Calculated properties

Compound	Symmetry	measured	Functional	E_f [eV/atom]
Cs2MnCrS4	C2	-	r2SCAN meta-GGA	-1.21
WTlOCl4	#12	-	r²SCAN+U+rVV10	-1.34
sodium manganese trichloride	#161	NaMnCl3 (R-3): formation enthalpy -214.5 kcal/mol (298 K, solution calorimetry)	r²SCAN+U+rVV10	-1.80
Se4S5	#5	-	r²SCAN+rVV10	0.04
TiTaB3	Cmcm	-	DFT (PBE)	-0.95
InK3Br3Cl	#221	-	r2SCAN meta-GGA	-1.73
Ir2HfGd	#225	-	r2SCAN meta-GGA	-0.77
CrO(OH)	R3m	Cr2O3(H2O) (phase not stated): formation enthalpy -358 kcal/mol (298 K)	PBE+U	-1.95
GaTlCs2F6	#225	-	HSE06 hybrid DFT	-2.70
ZrLaAs4	#31	-	r2SCAN meta-GGA	-1.01
ReTc2C	P-6m2	-	r2SCAN meta-GGA	-0.06
wurtzite-stannite MgCu2SiS4	-	-	DFT (PBE)	-0.72
Ba5MgBi2Sb2	Cm	-	HSE06 hybrid DFT	-1.05
Li2Cu2HfS4	I-42m	-	DFT (PBE)	-0.99
Ir5ZrTe2	#139	-	DFT (PBE)	-0.42
barium vanadium sulfide	#15	-	r2SCAN meta-GGA	-1.54
Gd4N3H2F	#160	-	r2SCAN meta-GGA	-1.78
selenium oxybromide	#2	SeOBr2 (phase not stated): formation enthalpy -140 kJ/mol (298.15 K)	r²SCAN+D4	-0.34
TiHf2O6	#15	-	DFT (PBE)	-3.28
Fe5Mn3	#123	-	r2SCAN meta-GGA	0.03
D019 GaTi3	-	-	DFT (PBE)	-0.32
LiCuO2	I41/a	-	HSEsol	-1.06
Ta2Ti5MnO16	#47	-	r²SCAN+U	-3.15
LuCsO2	#122	-	r2SCAN meta-GGA	-2.83
Co6LiGe2Si2P2	#191	-	DFT (PBE)	-0.45
La2CrReN6	Fm-3m	-	DFT (PBEsol)	-0.86
neodymium orthoferrite perovskite	-	formation enthalpy -1360 kJ/mol (compiled experimental thermochemistry)	HSE06 hybrid DFT	-2.69
YbSrSb	#139	-	r2SCAN meta-GGA	-1.09
AlNi4Lu	#65	-	r2SCAN meta-GGA	-0.50
AuCsAs2	#148	-	r2SCAN meta-GGA	-0.45
ZrMgRbF7	#11	-	r2SCAN meta-GGA	-3.78
cesium hexafluoroantimonate	#216	-	HSE06 hybrid DFT	-2.65